First-principles data

Formula, Symmetry, System, experiment, Theory, Remark, Result
Li2NiW2O8, P-1, +2% biaxial strain in the (010) plane, "Li2NiW2O8 (P-1): ordered moment = 1.8 μB (for Ni, at 1.5 K, by neutron diffraction, on a powder)", mBJ, -, largest spin moment on one atom 1.824 μB
InGa2AlO6, R3, -, -, PW91, -, calculated smallest direct gap 2.577 eV
ZrNBr (zirconium nitride bromide), -, "2D form, biaxially strained in plane by -1%", -, r2SCAN+rVV10, -, ionization potential 6.57 eV
monoclinic AuInI4, "C2/m, no. 12", at p = 1 GPa, -, HSE06@PBE, "doubtful: the step to a band edge, which was taken from another method's bands, may not hold here", calculated smallest direct gap 0.990 eV
Fe2OSe, Cmmm, +1% biaxial strain in the (001) plane, -, DFT-PBEsol, -, "density of states within about 0.4 eV of the Fermi level 1.051 states/eV per atom; largest spin moment on one atom 2.585 μB; energy relative to the unstrained cell 1.552 meV/atom; mean in-plane stress, positive in tension 1.685 GPa"
cubic PtNi2Sn, "Fm-3m, no. 225", -, -, LDA (VWN), -, density of states within about 0.2 eV of the Fermi level 0.578 states/eV per atom; mean Fermi velocity 5.804 10⁵ m/s
Na4MoWO8, F-43m, +2.4% uniaxial strain along [110], -, DFT-PBEsol, doubtful, hole mass (harmonic mean over directions) 4.514 m_e
monoclinic LiAlSbNbO6, "Pm, no. 6", -, -, DFT (r2SCAN), doubtful, mean electron mass 1.82 electron masses
orthorhombic ordered Ta0.5Nb0.5O2, "Cmmm, no. 65", -, -, PET-OMat-S (machine-learned potential), -, volume 12.2 Å³ per atom
trigonal InGa4YN6, "P3m1, no. 156", -, -, rev-vdW-DF2, -, hole mass (harmonic mean over directions) 0.579 m_e
PbSi2C2Sn, Imm2, -, -, WC, doubtful: it includes the strain energy of another functional's geometry, energy of formation 0.29 eV per atom
Cu2SbBr, P3m1, -, -, PET-OMat-S (machine-learned potential), without LO-TO splitting, top optical phonon 219 cm⁻¹
orthorhombic TaRuIrCo, "Pmmm, no. 47", -, -, DFT-PBE, -, calculated band gap 0.00 eV
AlB3N4, Pmm2, -, -, GFN1-xTB (tight binding), doubtful: it relaxed to a cell whose proportions differ from the given one's by over 8%, calculated smallest direct gap 1.394 eV
orthorhombic IrCo7Si4, "Pmm2, no. 25", -, -, DFT-PBEsol, -, net moment 0.07 μB per atom
monoclinic Zr6CN5, "C2/m, no. 12", (010) in-plane biaxial strain of +1%, -, DFT-PBE, -, lattice constant a 10.42 Å; lattice constant b 4.598 Å; lattice constant c 6.594 Å; density 6.971 g/cm³; mean distance to the nearest neighbour 2.299 Å; shortest distance from C to its first shell of neighbours 2.299 Å